First-principles data

r2SCAN gives TlWSbO6 [Ima2] a calculated least direct gap of 3.60 eV. HSE06 gives AgInAl2Te5 [P1] a calculated least direct gap of 1.95 eV, a density of 5.13 g/cm³ and an energy above competing phases of 1 meV/atom. HSE06+D3 predicts that YHBr2 [P63/mmc] has a calculated least direct gap of 4.61 eV, a density of 4.90 g/cm³ and an energy above competing phases of -60 meV/atom. HSE06 gives Ca2SBr2 [P6_3/mmc] a calculated least direct gap of 5.23 eV. r2SCAN gives LiMg2MnH6 [P-3m1] a calculated least direct gap of 1.77 eV. HSE06 gives strontium hydroxide bromide [C2/m] a calculated least direct gap of 5.75 eV. HSE06 predicts that CsTl3Te4 [I422] has a calculated least direct gap of 1.41 eV. HSE06 gives AgBiP2S6 [P-1] a calculated least direct gap of 2.15 eV. In the lab, it shows a band gap of 1.7 eV (powder, 295 K, diffuse reflectance). HSE06 gives NdCuW2O8 [P-1] (remark: 4f levels left out) a calculated least direct gap of 2.85 eV. HSE06 gives IrSiS [P2_1/c] a calculated least direct gap of 1.55 eV. r²SCAN+U predicts that Rb2NaCrF5 [P4/mmm] has a calculated least direct gap of 2.85 eV. HSE06 gives OsPS [P21/c] a calculated least direct gap of 2.08 eV. HSE06 predicts that Cs2Xe6S [Fm-3m] has a calculated least direct gap of 0.20 eV. r²SCAN+U+rVV10 predicts that LiFe2O3 [P2] has a calculated least direct gap of 0.71 eV. HSE06+D3 predicts that HfTiS6 [Pm] has a calculated least direct gap of 1.51 eV, a density of 4.71 g/cm³ and an energy above competing phases of 14 meV/atom. r²SCANh predicts that scheelite-type cesium pertechnetate [I4_1/a] has a calculated least direct gap of 4.97 eV, a density of 3.85 g/cm³ and an energy above competing phases of -152 meV/atom.